A15 Nb3Sn (Pm-3n) by rev-vdW-DF2 => longitudinal speed of sound 4.91 km/s, transverse speed of sound 1.92 km/s, Debye temperature 244 K [measured: Debye temperature = 234 K (polycrystal, 98.3% dense, calorimetric, T^3 term of the normal-state heat capacity below 22 K)]
cubic TiH2 by LDA => volume 6.8 Å³ per atom [measured: volume = 7.25 Å³/atom (diffraction)]
cubic ThO2 by r2SCAN0 => energy of formation -4.29 eV per atom [measured: formation enthalpy = -292 kcal/mol (fluorite)]
EuMnO3 (Pnma) by BLYP => bulk modulus 148 GPa [measured: bulk modulus = 185 GPa (orthorhombic distorted perovskite, powder, 298 K, Birch-Murnaghan fit, synchrotron high-pressure XRD)]
corundum-type Mg4Ta2O9 by GGA-PBE => highest phonon at Γ with LO-TO splitting 786 cm⁻¹
CsYTe3O8 (R-3) by optB86b-vdW => volume 17.3 Å³ per atom [measured: volume = 17.48 Å³/atom (298 K, diffraction)]
B33 HfPt by HSEsol => energy of formation -1.26 eV per atom [measured: formation enthalpy = -1.171 eV/atom (experimental value quoted from Gachon et al.)]
fluorite-type TbO2, valence configuration includes 4f by r2SCANh => volume 11.9 Å³ per atom [measured: volume = 11.85 Å³/atom (diffraction)]
B1 PbS by r2SCAN+rVV10 => energy of formation -0.67 eV per atom [measured: formation enthalpy = -100.4 kJ/mol (298 K)]
K3B6O10Cl (R3m) by revTPSS => lattice constant a 10.126 Å, lattice constant c 9.003 Å [measured: a = 10.062, c = 8.836 Å (X-ray diffraction)]
RhSn2 (I4/mcm) by PBE+D3 => energy of formation -0.44 eV per atom
Zr5Sn3 (P6_3/mcm) by r²SCAN => cohesive energy 5.39 eV per atom
YAB (YAl3(BO3)4) (R32) by HSEsol => bulk modulus 212 GPa
Fe2P-type Pt2Ge (P-62m) by revPBE => lattice constant a 6.840 Å, lattice constant c 3.569 Å [measured: a = 6.67, c = 3.52 Å (C22)]
TiMn2 (P6_3/mmc) by optB86b-vdW => lattice constant a 4.693 Å, lattice constant c 7.763 Å [measured: a = 4.826, c = 7.924 Å (MgZn2 type (C14))]
D022 VAl3 by LAK => net moment 0.00 μB per atom
Cs2In2(Te4O10)(TeO3)2 (P-1) by SCAN => theoretical least direct gap 3.49 eV
CsOs2O6 (Fd-3m) by r2SCAN+D3 => energy of formation -1.37 eV per atom
Ir2S3 (Pbcn) by HSE => theoretical least direct gap 1.87 eV
cubic perovskite KZnF3 by HSE06+D3 => lattice constant a 4.041 Å [measured: a = 4.055 Å (cubic perovskite, X-ray diffraction)]
CaNb2O6 (Pbcn) by BEEF-vdW => lattice constant a 15.123 Å, lattice constant b 5.948 Å, lattice constant c 5.264 Å [measured: a = 14.94, b = 5.73, c = 5.22 Å (single crystal, single-crystal X-ray photographs, on the paper's own axes)]
rock-salt RbBr (Fm-3m) by r2SCAN+rVV10 => longitudinal speed of sound 2.74 km/s, transverse speed of sound 1.48 km/s, Debye temperature 133 K [measured: longitudinal speed of sound = 2.59 km/s (at 298 K), transverse speed of sound = 1.403 km/s (isotropic speed), Debye temperature = 131 K (calorimetric, limit T to 0 K)]
A15 Zr3Au (Pm-3n) by MACE-MPA-0 (a learned potential that was trained on PBE), at its own relaxed structure and not DFT's => volume 20.6 Å³ per atom [measured: volume = 20.64 Å³/atom (diffraction)]
L21 Co2TiAl by BEEF-vdW => energy of formation -0.60 eV per atom [measured: formation enthalpy = -220 kJ/mol (powder, 298 K, high-temperature direct synthesis calorimetry)]